Computed values

crystal; symmetry; system; theory; remark; result; expt.
ordered Cd0.75Zn0.25O; P-1; Cm order; PBE0; -; theoretical band gap 1.69 eV; Cd0.75Zn0.25O (alloy, Fm-3m): optical gap = 2.8 eV
NbWMo2S8; P-6m2; -; DFT-LDA; doubtful; density of states within about 0.4 eV of the Fermi level 0.192 states/eV per atom; -
cadmium(II) iodide (CdI2); R3m; -; PBE+D3; -; volume 36.2 Å³/atom; volume = 35.47 Å³/atom (diffraction)
RbLaTiNbO6; F-43m; on the lattice of KLaTiNbO6; DFT (PBE); -; density of states within about 0.2 eV of the Fermi level 0.214 states/eV per atom; -
KAgBr2; P-3m1; at 3 GPa; r2SCAN meta-GGA; -; theoretical smallest direct gap 3.108 eV; -
BaPtIn; P-6m2; -; LAK; doubtful: it includes the strain energy of another functional's geometry; formation energy -0.75 eV/atom; -
zinc-blende ZnS; F-43m; -; DFT (PBE); -; volume 20.2 Å³/atom; volume = 19.09 Å³/atom (diffraction)
ordered Sc0.5Al0.5N; P3m1; -; DFT (PBE); without LO-TO splitting; highest zone-center phonon 656 cm-1; -